Simulation summary

With r2SCAN meta-GGA, we obtain for CoPt$_2$Zn (112) in #123 an E$_{vac}$ − E$_F$ of 4.69 eV. Calculations on Ga(NH$_2$)F$_2$ in #19 with vdW-DF3-opt2 yield a formation energy of -1.48 eV atom⁻¹. Calculations on Ni4GaSi7 in R3m with r2SCAN meta-GGA yield a volume of 13.1 Å³/atom. Calculations on KNa$_{11}$Rh$_6$F$_{36}$ (10$\bar{1}$4) in #146 with r2SCAN meta-GGA yield a γ$_{surf}$ of 0.33 J/m². With r2SCAN meta-GGA, we obtain for magnesium metasilicate post-perovskite (112) in #63 an ionization potential (IP) of 6.49 eV. Calculations on Pt$_2$Bi$_3$ (0001) in #167 (slab: large) with RPBE yield an E$_{ads}$(H) from RPBE of 0.35 eV, an adsorption energy of OOH calculated with the RPBE functional of 3.95 eV and a RPBE adsorption energy difference ΔE_H − ΔE_OOH of -3.59 eV. Calculations on CsAgZrSe$_2$S in #63 with r2SCAN meta-GGA yield a magnetic moment per atom of 0.00 Bohr magnetons per atom. With r2SCAN meta-GGA, we obtain for CsMgVO$_4$ in #62 a formation energy of -2.69 eV atom⁻¹. With an optimally tuned hybrid with spin-orbit coupling, we obtain for Ba$_5$Sr$_3$Ca$_8$Si$_8$ in #99 a theoretical bandgap of 0.51 eV. Calculations on W$_6$OBr$_3$Cl$_7$ (0001) in #155 with r²SCAN+rVV10 (remark: perhaps lowered by a distortion) yield a γ$_{surf}$ of 1.56 J/m². Calculations on Ba$_2$MgH$_2$O$_2$ in #139 with HSE06 hybrid DFT yield a volume of 15.2 Å³/atom. With r2SCAN meta-GGA, we obtain for Hf$_2$RhPdSnAs (10$\bar{1}$1) in #160 (remark: may be polar) a γ$_{surf}$ of 1.80 J/m². Calculations on Sr$_{10}$As$_2$Se$_7$ in #12 with r2SCAN meta-GGA yield a magnetic moment per atom of 0.00 Bohr magnetons per atom. Calculations on fergusonite lutetium niobate with HSE06 hybrid DFT yield a theoretical bandgap of 5.23 eV. With a hybrid's calculation of manganese's light (HSE06 ΔSCF on r²SCAN+U's structure, scaled to measurement), we obtain for normal spinel magnesium gallate an E$_{em}$(Mn²⁺) of 2.41 eV. With HSE06 hybrid DFT, we obtain for NbMnSi in P-62m a theoretical bandgap of 0.00 eV.